At the GGA-PBEsol level, trigonal NaLi<sub>5</sub>Bi<sub>2</sub> in P3m1 (remark: without LO-TO splitting) shows a maximum zone-center phonon frequency (no LO-TO splitting) of 366 cm-1. According to SCAN, trigonal WMo<sub>2</sub> in P-3m1 (+0.5% biaxial strain in the (0001) plane) has a volume of 16 Å³ per atom. According to GGA-PBEsol, monoclinic VSi<sub>5</sub>C<sub>5</sub>Sn in Cm has a magnetic moment of 0.0 μB/atom. According to GGA-PBE, NbMn2Al in Fm-3m has a density of electronic states g(E) within roughly 0.2 eV on either side of the Fermi level of 0.761 states/eV per atom, a ⟨v<sub>F</sub>⟩ of 2.279 10⁵ m/s, a spin polarization near E<sub>F</sub> of -97.38 % and a highest spin magnetic moment among all atomic sites of 1.177 μ_B. According to LDA, tetragonal Sc<sub>3</sub>V<sub>3</sub>Tl<sub>2</sub>C<sub>2</sub> in P-4m2 (+1% biaxial strain in the (110) plane, other dimensions held) has a magnetic moment of 0.3 μB/atom. According to LDA, monoclinic Sn<sub>2</sub>Ge<sub>2</sub>SSe<sub>3</sub> in Pm (remark: doubtful: it includes the strain energy of another functional's geometry) has an E<sub>f</sub> of -0.3 eV atom⁻¹. At the GGA-PBEsol level, orthorhombic RuNiGeSi in Pmn2<sub>1</sub> shows a volume of 13 Å³ per atom. According to GGA-PBE, SnCdSSe in Pmm2 has a lowest optical phonon frequency at Γ (imaginary shown as negative) of 32.94 cm-1. Measurements on MgF2 (P42/mnm) find a band gap of 12.4 eV (reflectance). According to PBE+U, rutile magnesium fluoride in P4<sub>2</sub>/mnm has a calculated E<sub>gap</sub> of 6.9 eV. At the GGA-PBE level, orthorhombic sodium tellurite in Pma2 shows a directionally averaged hole effective mass (harmonic mean) of 1.797 m_0. According to GGA-PBE, trigonal GeSi<sub>3</sub> in P3m1 (-2% biaxial strain in the (10-10) plane) has a volume of 21 Å³ per atom. Experiment gives unstrained SrTiO3 (cubic perovskite, Pm-3m) a highest zone-centre phonon of 546 cm⁻¹ (earlier experimental reports). According to GGA-PBEsol, cubic strontium titanate (+3% biaxial strain in the (001) plane) (remark: without LO-TO splitting) has a maximum zone-center phonon frequency (no LO-TO splitting) of 534 cm-1.